DFT results

Compound, Symmetry, System, Method, Theoretical Eg [eV], lab value
Ru₂CaSiGe, "I4mm, #107", -, HSE, 0.00, -
CdZnSe₂, "P3m1, #156", 3 + 3 superlattice, HSE, 1.64, "CdZnSe2 (alloy, F-43m): band gap 2.1 eV (experimental value quoted from Adachi's 2009 compilation)"
MAX-phase V₂CGe, -, -, HSE, 0.00, "band gap 0 eV (MAX phase, a metal, no gap)"
Y2H2ClI3, P3m1, -, HSE06+D3, 3.97, -